DFT results

Formula & Space group & Case & experimental value & Functional & Remark & Result \\
\hline
(11$\bar{2}$0)-oriented wurtzite gallium phosphide surface & P6$_3$mc & outermost layer GaP, subsurface GaP, from the bulk band edges & GaP (F-43m): electron affinity = 3.8 eV & HSE & - & EA 3.4 eV \\
Hf$_2$ON$_2$ & I4/mmm & N vacancy & - & r2SCAN with HSE06 band edges & further charges may be stable & (3+/2+) charge transition level above the VBM 0.52 eV; (3+/2+) charge transition level below the CBM 2.50 eV; (2+/+) charge transition level above the VBM 1.15 eV; (2+/+) charge transition level below the CBM 1.88 eV; (+/0) charge transition level below the CBM 0.04 eV \\
CsK$_2$O & P$\bar{1}$ & - & - & r2SCAN+rVV10 & - & energy per unit area required to peel a layer from the bulk 15.8 meV Å⁻²; exfoliation energy per atom 90 meV atom⁻¹; Fermi-level DOS of the isolated layer 0.60 per eV per atom; monolayer work function 2.25 eV; monolayer thickness excluding van der Waals radii 3.42 Å \\
(010)-oriented ZnMnSiO$_4$ surface & Cmcm & outermost layer half a layer of O, subsurface Zn & - & r2SCAN+U & - & mean in-plane tensile surface stress 1.7 N/m \\
A-type Y2O3 & P-3m1 & Mg on Y's site & - & HSE & further charges may be stable & (+/-) charge transition level above the VBM 0.75 eV; (+/-) charge transition level below the CBM 4.99 eV \\
4H-SiC & P63mc & S on C's site next to a vacancy of C & - & HSE & S_C–v_C(+4) may not be converged & (4+/3+) charge transition level above the VBM 0.54 eV; (4+/3+) charge transition level below the CBM 2.60 eV \\
RbGaCr$_2$O$_8$ & C2/m & F-on-O substitution, 4i site at (0.32, 0, 0.88) & - & r2SCAN with HSE06 band edges & further charges may be stable & zero-phonon line energy E$_{ZPL}$ for capture of a hole by the defect with charge 0 2.27 eV; relaxation energy for hole capture in charge state 0 0.90 eV; mean energy of the phonons coupled to hole capture by a centre of charge 0 79 meV; Huang–Rhys factor (lower bound) for hole capture in the 0 charge state 11.5; classical hole capture barrier (q = 0) 0.52 eV; PL band maximum ħω_max for radiative capture of a VBM hole in charge state 0 1.37 eV \\
In2S3 & R-3c & Tm on In's site & - & r2SCAN with HSE06 band edges & - & number of unpaired electrons outside 4f shells in charge state +3 1; number of unpaired electrons outside 4f shells in charge state +2 0.00; number of unpaired electrons outside 4f shells in charge state 0 0.00 \\